Simulation summary

Within r2SCAN meta-GGA, monoclinic Lu2ScNbO7 (space group No. 8) is found to have a calculated smallest direct gap of 4.608 eV.
Within BLYP, tetragonal BeCd4S5 (space group No. 82) ((001)-plane biaxial strain: +0.75%) is found to have a calculated smallest direct gap of 1.544 eV.
Within HSE06 hybrid DFT, rhombohedral ordered Cd0.8Zn0.2S (space group No. 160) is found to have a calculated smallest direct gap of 2.220 eV.
Within TASK, orthorhombic Sc2LiAgSe4 (space group No. 46) is found to have a calculated smallest direct gap of 1.394 eV.
Within CAM-B3LYP, tetragonal Na2ZnSiSe4 (space group No. 82) (4 GPa) is found to have a calculated smallest direct gap of 5.937 eV.
Within DSH, Cs3RbOI2 (space group Immm) (on the lattice of Cs3RbOBr2) is found to have a calculated smallest direct gap of 3.784 eV.
Within DFT (PBEsol), cubic Ba2MgUO6 (space group No. 225) (biaxially strained by +3% in the (111) plane, cell otherwise fixed) is found to have a calculated smallest direct gap of 2.088 eV.
Within MS1, CB4Cl6O (space group R3m) is found to have a calculated smallest direct gap of 4.743 eV.
Within DFT (PBEsol), rhombohedral Y3Sc3Al2N8 (space group No. 160) (+0.75% [1-100] uniaxial strain) (remark: doubtful: the gap is so narrow that the bands may be crossed or inverted) is found to have a calculated smallest direct gap of 0.750 eV.
trigonal Rb3BiAs6Se12 (space group No. 147) was studied in r2SCAN+rVV10, where its calculated smallest direct gap equals 1.966 eV.
CuAuAl2Te4 (space group I-4) (at 2 GPa) was studied in r2SCAN+D3(BJ), where its calculated smallest direct gap equals 1.461 eV.
Within DSH, monoclinic C7H8N4Se (space group No. 4) is found to have a calculated smallest direct gap of 4.611 eV.
monoclinic ordered In0.4Al0.2Ga0.4P0.8As0.2 (space group No. 8) (+1.2% [100] uniaxial strain) was studied in vdW-DF2, where its calculated smallest direct gap equals 0.820 eV.
monoclinic C2H8CdI2N4S2 (space group No. 14) was studied in HSE06+D3, where its calculated smallest direct gap equals 4.416 eV. When it is measured, the optical gap is 3.83 eV (ultraviolet cut-off of the transmission spectrum).
Within EV93, rhombohedral Ag6SO6 (space group No. 148) is found to have a calculated smallest direct gap of 0.651 eV.
BiGaCl6 (space group R-3) was studied in HSE06 hybrid DFT, where its calculated smallest direct gap equals 3.795 eV, its G_VRH equals 17.32 GPa, its Hill Young's modulus EH equals 41.96 GPa, its c11 equals 42.56 GPa, its c12 equals 4.85 GPa and its c13 equals 19.23 GPa.
C5H5NS3 (space group P-1) was studied in optPBE-vdW, where its calculated smallest direct gap equals 1.429 eV.
Within WC, orthorhombic CaPtO3 (space group No. 63) is found to have a calculated smallest direct gap of 1.249 eV.
Within HSE06 hybrid DFT, SrCu3InTe4 (space group Ama2) is found to have a calculated smallest direct gap of 1.731 eV.
Within HISS, triclinic C12H16Cl4N2O6Pt (space group No. 2) (8 GPa) is found to have a calculated smallest direct gap of 2.696 eV and a harmonic average of the effective mass of holes over crystal directions of 1.612 m_e.
Within HSE06 hybrid DFT, In2Al5Sb6As (space group R3m) (-4.5% biaxial strain in the (0001) plane, other dimensions held) is found to have a calculated smallest direct gap of 0.740 eV and a mean biaxial stress (tension positive) of -7.247 GPa.
C5H7N11O6 (space group P-1) (at 4 GPa) was studied in DD-r2SCANH, where its calculated smallest direct gap equals 4.059 eV.
tetragonal strontium zinc oxide (space group No. 123) was studied in HSE06 hybrid DFT (remark: doubtful), where its calculated smallest direct gap equals 0.952 eV. When SrZnO2 (Pnma) is measured, the band gap is 3.95 eV (nanostructure, optical absorption edge).
rhombohedral ordered Mg0.5Zn0.5O (space group No. 166) was studied in PBE0@PBE, where its calculated smallest direct gap equals 5.597 eV. As measured, Mg0.5Zn0.5O (alloy, P63mc) has a band gap of 4.5 eV (film).